With DFT-PBE, we obtain for SiO2 (P6222) (+1.2% biaxial strain in the (0001) plane) (remark: without LO-TO splitting) a highest zone-center phonon of 1150 cm⁻¹. Experimentally, unstrained SiO2 (rutile (stishovite), P42/mnm) has a highest zone-centre phonon of 967 cm⁻¹ (Raman scattering).
Calculations on CsI (Fm-3m) with MACE-MPA-0 (machine-learned potential) (remark: without LO-TO splitting) yield a highest zone-center phonon of 64 cm⁻¹. When CsI (Pm-3m) is measured, the highest zone-centre phonon is 63.7 cm⁻¹ (give or take 1.7).